DFT results

| Compound | Space group | System | Theory | Remark | Result | experiment |
|---|---|---|---|---|---|---|
| tetragonal Cu2O2Sr | I41/amd | +3% (100) biaxial strain | DFT (PBEsol) | - | hole effective mass (harmonic mean over directions) 0.674 m0; energy difference ΔE with respect to the unstrained lattice 12.04 meV atom⁻¹ | - |
| orthorhombic BaCuZn2 | Cmcm | - | MACE-MPA-0 (machine-learned potential) | - | volume 23.7 Å³ per atom | - |
| trigonal Au3CuNi2Sn6 | P-31m | (0001) biaxial strain, ε_∥ = +1%, ε_⊥ = 0 | DFT (PBEsol) | - | energy difference ΔE with respect to the unstrained lattice 2.470 meV atom⁻¹; mean biaxial stress (tension positive) 2.148 GPa | - |
| PbGaF5 | C2/c | - | HSE06 hybrid DFT | - | strong-absorption edge at α = 10 × 10⁴ cm⁻¹ 6.610 eV; reflectance at 589 nm 5.265 %; n(589 nm) 1.595; optical extinction coefficient at a wavelength of 589 nm 0.000; n(193 nm) 2.087; optical extinction coefficient at a wavelength of 193 nm 0.035 | - |
| tetragonal Cr3V5 | P4/mmm | +2% [110] uniaxial strain | mBEEF | - | volume 12.2 Å³ per atom | - |
| monoclinic tungsten sulfoselenide | C2/m | - | rev-vdW-DF2 | - | volume 19.3 Å³ per atom | - |
| rhombohedral sodium bismuth sulfide | R3m | R3m site ordering, fraction of unlike pairs = 40% | DFT (PBEsol) | - | calculated electronic band gap 1.12 eV | NaBiS2 (alloy, Fm-3m): band gap = 1.4 eV (nanostructure, optical absorption) |
| tetragonal InMn | P4/mmm | - | r2SCAN+SOC | - | calculated electronic band gap 0.00 eV | - |
| tetragonal GePt7Si6 | P4/mmm | - | DFT (PBEsol) | - | formation energy from the elements -0.30 eV atom⁻¹ | - |
| NbCoNi2Al4 | P4/mmm | - | DFT (PBEsol) | - | volume 12.9 Å³ per atom | - |
| Au3Mg | I4/mmm | +2% uniaxial strain along [001], other dimensions held | DFT (PBEsol) | - | electronic density of states near the Fermi level (within about 0.2 eV) 0.304 states/eV per atom; average band velocity magnitude at E_F 11.17 10⁵ m/s; energy difference ΔE with respect to the unstrained lattice 3.265 meV atom⁻¹; σ (uniaxial, tension positive) 3.187 GPa | - |
| cubic Nb3W5 | Im-3m | -1.2% (001) biaxial strain | PET-OMat-S (machine-learned potential) | - | volume 16.6 Å³ per atom | - |
| tetragonal Al4Fe5Mn | P4/mmm | - | HSE06 hybrid DFT | - | electronic density of states near the Fermi level (within about 0.2 eV) 0.250 states/eV per atom; DOS spin polarization near E_F -6.43 %; largest atomic spin magnetic moment 3.381 μB | - |
| rhombohedral Ni3Ti | R-3m | - | revTPSS | doubtful: it includes the strain energy of another functional's geometry | relative energy E_rel (reference: I4/mmm structure) -60.85 meV atom⁻¹ | - |
| cubic barium disilicide | P4332 | - | TPSS | doubtful: the gap is so narrow that the bands may be crossed or inverted | calculated electronic band gap 0.04 eV | BaSi2 (orthorhombic BaSi2 type, Pnma): band gap = 1.3 eV (300 K, indirect) |
| SrCoF6 | R-3m | - | r2SCAN meta-GGA | - | largest atomic spin magnetic moment 3.471 μB | - |
| tetragonal BaLa4Sr4 | I4/mmm | - | TM | doubtful: it includes the strain energy of another functional's geometry | formation energy from the elements 0.19 eV atom⁻¹ | - |
| tetragonal Ga4In3PtSr2 | P-4m2 | - | PET-OMat-S (machine-learned potential) | - | volume 24.2 Å³ per atom | - |
| ZrSe3 | P21/m | - | r2SCAN+D3(BJ) | - | shortest Zr–neighbor distance in the first coordination shell 2.733 angstrom; distance from zirconium to the furthest atom in its first coordination sphere 2.883 angstrom | - |
| rhombohedral SeTe2 | R3m | +1.2% (0001) biaxial strain | rev-vdW-DF2 | - | volume 31.0 Å³ per atom | - |
| cubic NiO6Sr2Ta | Fm-3m | - | SCAN | - | electronic density of states near the Fermi level (within about 0.2 eV) 0.134 states/eV per atom; DOS spin polarization near E_F 100 %; largest atomic spin magnetic moment 1.049 μB | - |
| monoclinic C4H2N2Te4 | P21/c | P = 4.5 GPa | DFT-LDA | - | volume 14.8 Å³ per atom | - |
| orthorhombic GeO8SnSr4 | Cmmm | - | LAK | doubtful: it includes the strain energy of another functional's geometry | formation energy from the elements -2.71 eV atom⁻¹ | - |
| monoclinic CuLa4O7 | C2/m | +1.6% [100] uniaxial strain | WC | - | electronic density of states near the Fermi level (within about 0.4 eV) 0.065 states/eV per atom | - |